[MACE-MPA-0 (machine-learned potential)] GeSi5 (C2/m): mean atomic volume = 21 Å³ per atom
[CHGNet 0.3.0 (machine-learned potential)] rock-salt ZnTe: mean atomic volume = 24 Å³ per atom [expt.: ZnTe (F-43m): volume = 28.08 Å³/atom (diffraction)]
[WC] TiSF2 (P4/mmm): mean atomic volume = 17 Å³ per atom
[DFT-PBEsol] Cd5HgS6 (P3m1): mean atomic volume = 25 Å³ per atom
[DFT-PBEsol] PbSn4Se5 (I4/mmm): mean atomic volume = 27 Å³ per atom
[DFT-PBE] La2FeAlO6 (P4/mmm), at 3 GPa: mean atomic volume = 11 Å³ per atom
[LAK] SrFe2As2 (I4/mmm) (remark: doubtful): mean atomic volume = 19 Å³ per atom [expt.: volume = 19.04 Å³/atom (diffraction)]
[GFN1-xTB (tight binding)] 2H-SiC (P63mc), +2% biaxial strain in the (11-20) plane: mean atomic volume = 12 Å³ per atom [expt.: unstrained SiC (P63mc): volume = 10.34 Å³/atom (diffraction)]
[DFT-PBEsol] Ti3VO8 (C2/m), +0.75% biaxial strain in the (100) plane: mean atomic volume = 10 Å³ per atom
[MACE-MPA-0 (machine-learned potential)] H2CdGeO4 (Pm): mean atomic volume = 9 Å³ per atom
[rVV10] ordered ReS1.5Se0.5 (P3m1): mean atomic volume = 19 Å³ per atom
[rev-vdW-DF2] ordered GeS0.25Se0.75 (Pm), -1.6% biaxial strain in the (001) plane: mean atomic volume = 22 Å³ per atom
[MACE-MPA-0 (machine-learned potential)] ordered Na0.5Li0.5LaHf2O6 (P1): mean atomic volume = 13 Å³ per atom
[DFT-PBE] ZnGeAs2 (P-4m2): mean atomic volume = 23 Å³ per atom [expt.: ZnGeAs2 (I-42d): volume = 22.40 Å³/atom (diffraction)]
[PET-MAD-S 1.6 (machine-learned potential)] ordered In0.75Ga0.25P (Amm2), -1.5% biaxial strain in the (001) plane: mean atomic volume = 24 Å³ per atom
[DFT (r2SCAN)] BiRuO3 (R3c), +1.5% biaxial strain in the (0001) plane: mean atomic volume = 12 Å³ per atom
[SevenNet-0 (machine-learned potential)] LaTaO4 (P-4m2): mean atomic volume = 12 Å³ per atom [expt.: LaTaO4 (Cmc21): volume = 13.72 Å³/atom (diffraction)]
[DFT-PBEsol] HfSnS4 (P-4m2): mean atomic volume = 21 Å³ per atom
[DFT-PBEsol] Li2TaNbO6 (R3), at 1.5 GPa: mean atomic volume = 10 Å³ per atom
[DFT-PBE] perovskite Ti3AlC: mean atomic volume = 15 Å³ per atom
[DFT-PBE] Pd2GeBi (Cm): mean atomic volume = 19 Å³ per atom
[DFT-PBEsol] Zr3CN (R-3), +1.6% uniaxial strain along [0001]: mean atomic volume = 15 Å³ per atom
[revPBE] V (Im-3m), at 20 GPa: mean atomic volume = 13 Å³ per atom [expt.: V (Im-3m) at ambient pressure: volume = 13.89 Å³/atom (diffraction)]
[DFT-PBEsol] cubic perovskite KMgH3, +0.75% biaxial strain in the (001) plane: mean atomic volume = 13 Å³ per atom [expt.: unstrained KMgH3 (Pm-3m): volume = 13.04 Å³/atom (diffraction)]
[DFT-PBEsol] PbGeSi14 (P-42m): mean atomic volume = 21 Å³ per atom
[DFT-PBEsol] InGa4Al3Sb8 (R3m), +1.2% biaxial strain in the (10-10) plane: mean atomic volume = 30 Å³ per atom
[DFT (LDA)] MgCu2-type LuAl2: mean atomic volume = 18 Å³ per atom
[DFT-PBEsol] Ga2NP (Pm), +1% biaxial strain in the (100) plane: mean atomic volume = 16 Å³ per atom
[DFT (LDA)] AuAg2Sb3 (Amm2): mean atomic volume = 22 Å³ per atom
[DFT (LDA)] ScSbSeTe2 (R3m), -1% biaxial strain in the (0001) plane: mean atomic volume = 27 Å³ per atom
[MACE-MPA-0 (machine-learned potential)] La2ScAlO6 (I4/m), +2% uniaxial strain along [100]: mean atomic volume = 12 Å³ per atom
[PET-OMAD-S (machine-learned potential)] ordered Sn0.25Si0.25Ge0.5 (Pmm2), -1% biaxial strain in the (010) plane: mean atomic volume = 24 Å³ per atom